Simulation summary

Crystal & Symmetry & Theory & Atomic volume [Å³ per atom] & expt. \\
\hline
Sn3Au4AgCa2 & #115 & DFT (r2SCAN) & 23.6 & - \\
AgPtMgY & #216 & DFT (r2SCAN) & 19.7 & - \\
cubic rhenium(VI) oxide & #221 & DFT (r2SCAN) & 13.1 & volume = 13.02 Å³/atom (diffraction) \\
PdAcBr & #164 & r2SCAN+rVV10 & 31.5 & - \\
Ag2PdMg5 & #55 & DFT (r2SCAN) & 18.4 & - \\
AlInS2 & #12 & r2SCAN+rVV10 & 24.8 & - \\
AgMgScF6 & P-31c & DFT (r2SCAN) & 14.0 & - \\
germanium oxide & #46 & DFT (r2SCAN) & 19.2 & GeO2 (P42/mnm): volume = 9.23 Å³/atom (diffraction) \\